Compound & Symmetry & Case & measured & Theory & Result \\
\hline
TiNbS4 & P-4m2 & - & - & MACE-MPA-0 (machine-learned potential) & elastic stiffness constant C$_{44}$ 2.11 GPa \\
WSeTe & - & freestanding sheet & - & PBE & computed minimum direct energy gap 1.279 eV \\
orthorhombic ZnGeN2 & Pna21 & +0.5% biaxial strain in the (001) plane & ZnGeN2 (Pna21): a = 5.454, b = 6.441, c = 5.194 Å (diffraction, on the paper's own axes) & PBE & lattice constant a 5.546 Å; cell length b 6.532 Å; lattice parameter c 5.241 Å; mass density 5.808 g/cm^3; average nearest-neighbor distance 1.930 Å; minimum first-shell coordination distance d$_{min}$ of N 1.885 Å \\
CdInAlO$_4$ & R3m, rhombohedral & at 3 GPa & - & PBE & lattice constant a 3.335 Å; lattice parameter c 27.16 Å; mass density 6.058 g/cm^3; average nearest-neighbor distance 2.006 Å; minimum first-shell coordination distance d$_{min}$ of O 1.847 Å; distance from O to its farthest first-shell neighbor 2.224 Å \\